Computed values

1. CaRh4Si3P3 (P-6m2): a learned potential, which relaxed it where DFT didn't relaxed volume (MLIP only) 14.56 Å³ per atom, MLIP formation energy of the MLIP-relaxed structure -0.604 eV/atom, MLIP E_hull (MLIP-relaxed structure) 268 meV atom⁻¹
2. Na₃O(NO₂) (Cmm2): DFT-r2SCAN formation energy per atom -1.09 eV/atom
3. Pb₂Ta₃S₆ (P3̄m1): DFT-r2SCAN rms Fermi velocity 5.97 10⁵ m/s, average plasma frequency parallel to the layers calculated with r2SCAN 5.15 eV
4. clinopyroxene MgGeO3 (C2/c): r2SCAN+rVV10 formation energy per atom -2.41 eV/atom; vs experimental value: MgGeO3 (phase not stated): formation enthalpy = -1208.3 kJ/mol (298 K)
5. ThUBe₂₆ (F432): DFT-r2SCAN magnetization M 0.09 μB per atom
6. In2Ge2O7 (Fd-3m): DFT-r2SCAN highest hole effective mass in any crystal direction 4.04 m_e, VB1–VB2 splitting at the VBM 0.00 eV, smallest splitting between the lowest and next conduction bands near the conduction band minimum 3.25 eV, smallest energy separation to the next band among states near the valence band maximum 0.00 eV, energy separation between the CBM and the opposite-spin conduction band edge 0.00 eV, abs(Ev↑ − Ev↓) 0.00 eV
7. Ni₂AlSi (P4/mmm): phonons alone in PBEsol, at 300 K electron λ_mfp(300 K) 16.9 nm
8. Li3BN2 (C2/m), temperature: 300: self-consistent phonons (a learned potential corrected by PBEsol, on DFT's structure as the potential relaxed it when warm) static ω_min in the superlattice (300 K, SCPH, PBEsol-corrected MLIP) 58 cm⁻¹, lowest static phonon frequency among modes that double the unit cell at 300 K from SCPH using a potential corrected to PBEsol 65 cm⁻¹, static frequency ω of the lowest-lying q = 0 optical phonon at T = 300 K by SCPH on a PBEsol-corrected potential 136 cm⁻¹, static frequency of the lowest zone-center optical phonon, if polar, at 300 K (SCPH, PBEsol-corrected potential) 136 cm⁻¹, σ^A (300 K, SCPH, PBEsol-corrected MLIP) 0.24, average atomic volume at 300 K calculated within SCPH on a PBEsol-corrected potential 9.38 Å³ per atom; vs experimental value: Li3BN2 (P42/mnm): volume = 9.45 Å³/atom (diffraction)
9. C₃SeBr (C2/c): PBE+D3 computed bandgap 1.14 eV
10. Ca₂WO₅ (Pna2₁): DFT-r2SCAN electronic part of the relative permittivity (εel) 4.09, lowest optical phonon frequency at Γ 52 cm⁻¹, ω_max(Γ) with LO–TO splitting 880 cm⁻¹, mean wavenumber of the polar vibrational modes 135 cm⁻¹
11. PbPdO₂ (Imma): DFT-HSE06 volume 15.2 Å³ per atom; vs experimental value: volume = 15.05 Å³/atom (diffraction)
12. Ca₃Be₃W₂O₁₂ (Ia3̄d): DFT-r2SCAN volume 10.5 Å³ per atom
13. HfIrSn₄ (P4/nbm): DFT-r2SCAN solar-weighted absorptance of a planar surface 44 %, −ε′/ε″ (633 nm) 0.00, optical reflectance for 633 nm light 49 %, luminous transmittance in daylight (10 nm film) 23 %, reflectance contrast between polarisations at 633 nm 5 points, avg. imaginary dielectric constant from band-to-band transitions (800–2500 nm) 37.9
14. Y₄Pb₃Si (Amm2): DFT-r2SCAN theoretical density 7.65 g/cm3, formation energy ΔEcp relative to the most competing phases 60 meV atom⁻¹, DOS at the Fermi level 0.54 per eV per atom
15. BaMgGe₄ (P6/mmm): DFT-r2SCAN formation energy per atom -0.23 eV/atom
16. elpasolite Rb₂KFeF₆: r2SCAN+U (remark: the magnetic order is undecided) magnetization M 0.50 μB per atom